Calculated properties

Measurements on unstrained LiF (Fm-3m) find a volume of 8.17 Å³/atom (diffraction). rock salt LiF (ε<sub>biax</sub> = -0.8% in the (110) plane) was studied in DFT-LDA, where its volume per atom equals 7.7 Å³/atom.
HfNbSn (space group Fmm2) was studied in HSE, where its calculated band-gap energy equals 0.00 eV.
Hf<sub>2</sub>ZnN (space group R-3m) (ε<sub>biax</sub> = -2.4% in the (0001) plane) was studied in r²SCAN, where its volume per atom equals 15.0 Å³/atom.
Ti2Pt2GeSi (space group R3m) (-3% biaxial strain in the (0001) plane) was studied in GGA-PBEsol (remark: doubtful), where its relative permittivity ε<sub>r</sub> (electronic contribution, averaged over directions) equals 18.53 and its zero-frequency electronic refractive index (directional average) equals 4.304.
Within r²SCAN, Sc6Ni2PdZn3 (space group Cmmm) is found to have a volume per atom of 17.4 Å³/atom.
K<sub>2</sub>NaTlI<sub>4</sub> (space group P2/m) was studied in GGA-PBEsol, where its volume per atom equals 40.1 Å³/atom.
Within DD-r2SCANH, CdZn<sub>4</sub>O<sub>5</sub> (space group R3m) is found to have a calculated minimum direct band gap of 2.218 eV.
HfPd<sub>2</sub>Ni (space group I4/mmm) was studied in HSE, where its formation energy per atom equals -0.74 eV/atom.
CoPdAgIn (space group Pmmm) was studied in rMS-RPBEl, where its density of states N(E) averaged over approximately E<sub>F</sub> ± 0.2 eV equals 0.405 states/eV per atom, its average electron speed at the Fermi level equals 5.519 10⁵ m/s, its spin polarization near E<sub>F</sub> equals -5.90 % and its maximum spin magnetic moment on a single atom equals 1.835 μB.
Within vdW-DF2, V<sub>4</sub>Se<sub>5</sub>S<sub>3</sub> (space group Cm) is found to have a density of states N(E) averaged over approximately E<sub>F</sub> ± 0.4 eV of 0.631 states/eV per atom, a spin polarization near E<sub>F</sub> of 62.79 %, a maximum spin magnetic moment on a single atom of 1.241 μB and a ΔH<sub>mix</sub> relative to VSe<sub>2</sub> (R-3m) and VS<sub>2</sub> (R-3m) of -7.645 meV per atom.
Within HSE, Ni<sub>2</sub>Ag<sub>2</sub>SnSb (space group P4mm) (fixed Ag<sub>2</sub>Au<sub>2</sub>SnSb cell) (remark: without LO-TO splitting) is found to have an ω<sub>max</sub>(Γ) of 158 cm^-1.
Within DD-RSH-CAM, Rb<sub>6</sub>OTe<sub>2</sub> (space group Fm-3m) is found to have a calculated band-gap energy of 2.97 eV.
zinc-blende BeSe (space group F-43m) was studied in PBEsol+D3(BJ), where its static dielectric constant κ equals 7.6.
Within DFT-LDA, CsHO (space group Cmc21) is found to have a relative permittivity ε<sub>r</sub> (electronic contribution, averaged over directions) of 3.131 and a zero-frequency electronic refractive index (directional average) of 1.769.
Pd<sub>5</sub>Zn (space group Cmmm) was studied in MS-PBEl, where its volume per atom equals 14.5 Å³/atom.
Ti<sub>3</sub>Au<sub>2</sub>NiGaAl<sub>2</sub> (space group Amm2) was studied in HSE12s, where its volume per atom equals 15.4 Å³/atom.
Within r²SCAN, Pb<sub>4</sub>SSe<sub>2</sub>Te (space group R3m) (under biaxial strain of +3% in the (11-20) plane, other dimensions fixed) is found to have a lowest zone-center optical phonon frequency (negative if imaginary) of 30.23 cm^-1.
Within GGA-PBEsol, Hg2PtCu3 (space group P-3m1) is found to have a volume per atom of 14.7 Å³/atom.
In experiments on BN (P63/mmc), the band gap is 6.5 eV (hexagonal, approximate value). h-BN (space group P63/mmc) was studied in DD-RSH-CAM, where its calculated band-gap energy equals 6.80 eV.
Within GFN1-xTB (tight binding), Be3MgSeTe3 (space group R3m) (remark: without LO-TO splitting) is found to have an ω<sub>max</sub>(Γ) of 644 cm^-1.
TaNO (space group C2/m) was studied in BLYP, where its formation energy per atom equals -2.19 eV/atom.
Co3RuPd4Si4 (space group I-42m) was studied in AM05 (remark: doubtful: it includes the strain energy of another functional's geometry), where its ΔH<sub>mix</sub> relative to CoPdSi (P4/nmm) and RuPdSi (P4/nmm) equals 9.832 meV per atom.
Within TM, moganite (SiO<sub>2</sub>) (ε<sub>biax</sub> = +3% in the (100) plane) is found to have a strain energy per atom of 3.428 meV per atom and an average in-plane stress (tensile positive) of 1.795 GPa.
Within r²SCAN, HfCdZn (space group P4/nmm) is found to have a phonon-limited basal-plane resistivity at 300 K of 29.52 micro-ohm cm, a phonon-limited resistivity along the c axis at 300 K of 48.21 micro-ohm cm, an electron-phonon mass enhancement parameter λ of 0.649 and an average distance an electron travels between collisions at 300 K of 6.287 nm.
Within DFT-LDA, Al<sub>3</sub>B<sub>2</sub>P<sub>3</sub>As<sub>2</sub> (space group R3m) (ε<sub>biax</sub> = +1.5% in the (0001) plane) is found to have a strain energy per atom of 4.767 meV per atom and an average in-plane stress (tensile positive) of 2.889 GPa.
TiNbMoCu (space group F-43m) was studied in AM05, where its volume per atom equals 15.1 Å³/atom.
CdO (space group I4/m) was studied in PET-OMAD-S (machine-learned potential), where its lattice thermal conductivity at 300 K, averaged over x, y and z equals 3.058 W/(m·K), its phonon thermal conductivity κ<sub>ph</sub> in the plane normal to c at 300 K equals 2.749 W/(m·K), its lattice thermal conductivity κ<sub>L</sub> along c at 300 K equals 3.677 W/(m·K) and its average κ<sub>L</sub> at 300 K (isotopically pure) equals 3.094 W/(m·K).
CdZn<sub>4</sub>Se<sub>4</sub>Te (space group R3m) was studied in Stillinger-Weber (force field) (remark: without LO-TO splitting), where its ω<sub>max</sub>(Γ) equals 326 cm^-1.
Within r²SCAN, Sr<sub>2</sub>YS<sub>3</sub> (space group P-3m1) is found to have a volumetric mass density of 4.002 g/cm^3, a nearest-neighbor distance averaged over all atoms of 2.889 Å, a cell parameter a of 4.103 Å, a unit-cell edge length c of 10.26 Å and a mean distance d<sub>avg</sub> of the 6 nearest atoms from the Sr site of 2.974 Å.
W4NbC5 (space group Amm2) was studied in HSE, where its volume per atom equals 10.5 Å³/atom.
Cu<sub>5</sub>Si (space group P-62m) was studied in SOGGA11, where its formation energy per atom equals 0.00 eV/atom.
Within GGA-PBEsol, CaScAu<sub>2</sub>Pb<sub>2</sub> (space group P-3m1) (remark: doubtful: it relaxed to a cell whose proportions differ from the given one's by over 8%) is found to have a density of states N(E) averaged over approximately E<sub>F</sub> ± 0.2 eV of 0.556 states/eV per atom, a shear modulus (VRH average) of 17.33 GPa, an E<sub>Hill</sub> of 47.32 GPa, a stiffness matrix element C11 of 112.1 GPa, a stiffness matrix element C12 of 63.15 GPa and a stiffness matrix element C13 of 42.05 GPa.